formula & symmetry & case & method & calculated least direct gap [eV] & observed \\
\hline
M'-type yttrium tantalate & - & - & B3LYP & 6.39 & YTaO4 (C2/c): band gap 5.0 eV (transmittance) \\
α-niobium dioxide & I4$_{1}$/a & - & PBE0 & 2.34 & - \\
zinc telluride (ZnTe) & F$\bar{4}$3m & at the r2SCAN+rVV10 geometry & QSGW with the vertex & 2.81 & band gap 2.26 eV \\
GdMnO3 & Pnma & - & HSEsol & 2.06 & - \\
CaF2 & Fm-3m & - & BLYP & 7.36 & smallest direct gap 11.7 eV (fluorite, single crystal, Γ15-Γ1 interband transition, above exciton peak, reflection spectra) \\
InGaO$_{3}$ II & - & - & AM05 & 1.83 & InGaO3 (β-Ga2O3 type, C2/m): band gap 3.3 eV (approximate) \\
CdSb & Pbca & on the r2SCAN+rVV10 structure & G₀W₀@PBE & 0.55 & - \\
spinel cobalt(II,III) oxide & - & - & GGA-PBEsol & 0.20 & - \\